DFT results

- Be2Si [Fm-3m]: r2SCAN energy of formation 0.25 eV/atom
- CaSSeZn [No. 186]: r2SCAN volume 27.0 Å³/atom
- CdMg2O6Sn3 [No. 8]: PBEsol+D3 (remark: doubtful: it includes the strain energy of another functional's geometry) energy of formation -1.66 eV/atom
- C2Cr2N3V3 [No. 160]: PBEsol+DMFT largest lasting moment of a d shell in the paramagnet 2.696 μB, largest instantaneous moment of a d shell 2.967 μB
- Ba3Fe2O9Pb [No. 164]: PBEsol (remark: not the ground state) volume 13.1 Å³/atom
- ordered Hf0.125Ti0.875O2 [No. 1], uniaxial strain ε = -1% along [001]: HSE06 calculated smallest direct gap 3.921 eV
- AlAu2Pd2 [No. 139]: r2SCAN density of states within about 0.2 eV of the Fermi level 0.279 states/eV per atom
- Si3GeSn2 [P3m1]: r2SCAN lattice constant a 4.101 Å, lattice constant c 20.62 Å, density 4.360 g/cm³, mean distance to the nearest neighbour 2.466 Å
- Ag2AlGaSe4 [No. 82]: PBEsol mean electron mass 0.08 m_e
- NbCo [Pnma]: r2SCAN density of states within about 0.4 eV of the Fermi level 1.004 states/eV per atom, energy relative to the Pmma structure -2.39 meV/atom
- BiGeNa [No. 186]: r2SCAN density of states within about 0.2 eV of the Fermi level 0.055 states/eV per atom
- C2H8Cl2N4S2Zn [P-1]: rVV10 bulk modulus 13 GPa
- Hf3S7SeZr [No. 156]: LDA mean electron mass 0.63 m_e
- Ba4Sn3Ge9 [Cm], -1.6% uniaxial strain along [001]: HSE03 density of states within about 0.4 eV of the Fermi level 0.366 states/eV per atom
- L12 FePt3 [Pm-3m], +0.8% uniaxial strain along [111]: mBEEF (remark: not the ground state) net moment 1.11 μB/atom; vs lab value: unstrained Fe0.25Pt0.75 (alloy, Fm-3m): saturation moment per atom = 0.94 μB (4.2 K, magnetization)
- Ba2RuS6Sr [No. 87], external pressure of 1.5 GPa: PBEsol largest spin moment on one atom 0.044 μB
- B2In2TiV3 [No. 156]: PBEsol density of states within about 0.2 eV of the Fermi level 0.479 states/eV per atom
- TiTaCu5Pt [Pmm2], -3.6% biaxial strain in the (001) plane: revTPSS density of states within about 0.2 eV of the Fermi level 0.665 states/eV per atom
- GeO6Sn3Zn2 [No. 8]: PBEsol volume 16.2 Å³/atom
- VPtGa [Cmcm]: r2SCAN (remark: doubtful: it includes the strain energy of another functional's geometry) energy of formation -0.62 eV/atom
- Bi2CuInO2S2 [No. 115]: rev-vdW-DF2 volume 18.6 Å³/atom
- In2Ir2MgNiTi3 [No. 38]: mBEEF density of states within about 0.2 eV of the Fermi level 0.481 states/eV per atom
- S4Se4TiW3 [No. 156]: HISS (remark: doubtful) calculated band gap 0.36 eV
- I2Br [C2], +1% uniaxial strain along [100]: GLLB-SC mean electron mass 0.81 m_e